Computed values

Within PET-OMat-S (machine-learned potential), KLaSiS4 (P21/m) (+1.2% biaxial strain in the (001) plane) is found to have an energy relative to the unstrained structure of 1.335 meV/atom and a mean in-plane stress (negative in compression) of 0.642 GPa.
Within PBEsol, Be2HgZn3S6 (P3m1) is found to have a cell volume per atom of 18.5 Å3/atom.
Within PBE, Mg2Hg3S4Se (R3m) is found to have a cell volume per atom of 26.1 Å3/atom.
Within PBE, Li2SrTa2O7 (I4/mmm) (+1.2% biaxial strain in the (001) plane) is found to have an energy relative to the unstrained structure of 3.706 meV/atom and a mean in-plane stress (negative in compression) of 4.023 GPa.
BaHfSn$_2$O$_7$ (Imma, orthorhombic) was studied in PET-OMat-S (machine-learned potential), where its cell volume per atom equals 13.8 Å3/atom.
Within HSE06, ScLuO$_3$ (P3m1, trigonal) is found to have a theoretical smallest valence-to-conduction band gap at the same k-point of 5.816 eV.
InScGaAlO$_6$ (R3, rhombohedral) (ε_[0001] = +1.5%, uniaxial) was studied in PBEsol, where its CBM effective mass equals 0.34 m0.
GeSc2Se2Te2 (R-3m) was studied in WC, where its electronic DOS in a window of about ±0.2 eV centered on the Fermi energy equals 0.828 states/eV per atom.
wurtzite gallium monophosphide ((0001)-plane biaxial strain: +0.75%) was studied in HSE06@PBE, where its theoretical smallest valence-to-conduction band gap at the same k-point equals 1.893 eV. When GaP (P63mc) is measured, the band gap is 2.19 eV (nanostructure, film, 10 K, photoluminescence excitation).
Within PET-MAD-S 1.6 (machine-learned potential), NbW$_2$MoSi$_8$ (P2/m, monoclinic) is found to have a cell volume per atom of 13.6 Å3/atom.
Within PET-OMat-S (machine-learned potential), WTi4C5 (R-3m) (-1.5% biaxial strain in the (0001) plane) is found to have a cell volume per atom of 10.0 Å3/atom.
Within PBE, MgAlCH (P4/mmm, tetragonal) (ε_[110] = +1.5%, uniaxial) is found to have an electronic DOS in a window of about ±0.2 eV centered on the Fermi energy of 0.105 states/eV per atom.
ordered Sc$_{0.6}$In$_{0.4}$N (I4/mmm, tetragonal) ((110) plane strained biaxially by +1.5%, remaining dimensions unchanged) was studied in PBEsol (remark: doubtful: the gap is so narrow that the bands may be inverted), where its reciprocal of the direction-averaged inverse hole effective mass equals 0.482 m0.
PbLa$_2$TiO$_6$ (R$\bar{3}$, rhombohedral) was studied in PBEsol, where its reciprocal of the direction-averaged inverse hole effective mass equals 0.813 m0.
A free-standing 2D crystal of gallium monoselenide was studied in PBE, where its lattice parameter a equals 3.820 Å, its nearest-neighbor distance averaged over all atoms equals 2.489 Å and its thickness between the outermost atoms equals 4.836 Å.
Zn3Cu2O4Cl2 (I4/mmm) was studied in rev-vdW-DF2, where its formation energy from the elements equals -0.80 eV per atom.
Lu$_5$Co$_2$In$_4$ (Pbam, orthorhombic) was studied in PBE, where its magnetic moment equals 0.00 μB/atom.
wurtzite aluminium arsenide (keeping the GaAs lattice) was studied in PBE, where its lowest q = 0 optical phonon frequency ν$_{opt}$ (minus sign if imaginary) equals 72.29 cm-1.
AgCuCd2 (P4/mmm) was studied in LDA, where its electronic DOS in a window of about ±0.2 eV centered on the Fermi energy equals 0.276 states/eV per atom and its average v$_F$ equals 11.91 10⁵ m/s.
Within r2SCAN, scandium sesquioxide (Pna2$_1$, orthorhombic) is found to have a cell volume per atom of 12.3 Å3/atom. In experiments on Sc2O3 (Ia-3), the volume is 11.92 Å³/atom (diffraction).
Sn5Si7 (P3m1) was studied in MACE-MPA-0 (machine-learned potential), where its cell volume per atom equals 26.3 Å3/atom.
ordered Mg$_{0.5}$Zn$_{0.5}$O (P$\bar{4}$m2, tetragonal) ((100)-plane biaxial strain: -1.2%) was studied in RPBE, where its theoretical VBM–CBM gap equals 1.99 eV. Experiment gives Mg0.5Zn0.5O (alloy) a band gap of 4.5 eV (film, metastable solid solution).
ordered Hf$_{0.75}$Zr$_{0.25}$O$_2$ (P1, triclinic) ([010]–[001] shear strain: +3%) was studied in r2SCAN, where its energy relative to the unstrained structure equals 3.320 meV/atom and its σ$_{shear}$ equals 3.029 GPa.
Within PBE, SrPbSn$_2$O$_6$ (P4/mmm, tetragonal) is found to have a theoretical smallest valence-to-conduction band gap at the same k-point of 2.404 eV.